DFT results

According to DFT-PBE, AuInSeTe in R3m (uniaxially strained by +2.4% along [0001], zero transverse strain) has an average nearest-neighbor distance of 2.712 angstrom, a shortest Au nearest-neighbour distance of 2.639 angstrom and a maximum distance from Au to its first-shell neighbors of 2.639 angstrom.
According to DFT-PBEsol, Ge2ZrTiO6 in P4/mmm (at 2 GPa) has a V/N of 12.4 Å³/atom.
At the MACE-MPA-0 (machine-learned potential) level, rock-salt zinc oxide shows a V/N of 10.2 Å³/atom. In the lab, ZnO (P63mc) shows a volume of 11.90 Å³/atom (293 K, diffraction).
According to PBE+U, YNiBO4 in Pnma has a V/N of 11.6 Å³/atom.
According to DFT (r2SCAN), Ti2Hf3Nb2C7 in Imm2 has a V/N of 11.5 Å³/atom.
According to PET-OMAD-S (machine-learned potential), anatase-type ZrO2 in I41/amd has a ΔE relative to P42/nmc of 26.71 meV atom⁻¹.
At the GW (G0W0 from PBE) level, SnSSe in C2/m shows a calculated bandgap energy of 1.24 eV. When SnSSe (alloy, P-3m1) is measured, the band gap is 1.59 eV (nanostructure, diffuse reflectance).
At the SevenNet-0+D3(BJ) (machine-learned potential) level, NaLi3H4 in Pmmm shows a polycrystalline shear modulus in the Voigt-Reuss-Hill approximation of 37.40 GPa, a VRH-averaged elastic modulus E of 89.92 GPa, a Poisson's ratio νH in the Hill approximation of 0.202, a longitudinal wave speed cL in a polycrystal of 9.293 km/s, a shear sound speed (polycrystalline) of 5.678 km/s and a θD from the mean sound velocity of 912.5 K.
According to HSE06@PBE, a sheet of BiSbSTe2 (+4.5% biaxial strain in its plane) (remark: doubtful) has an EA of 4.86 eV.
According to PET-OMat-S (machine-learned potential), W3Re in Immm has a V/N of 15.9 Å³/atom.
At the DFT (LDA) level, an ultrathin sheet of molybdenum diselenide shows a calculated bandgap energy of 1.63 eV.
According to DFT (LDA), PbBe2Ge2 in P4/nmm (+4.5% [100] uniaxial strain) has a strain energy Es of 5.166 meV atom⁻¹ and a uniaxial tensile stress (negative in compression) of 2.356 GPa.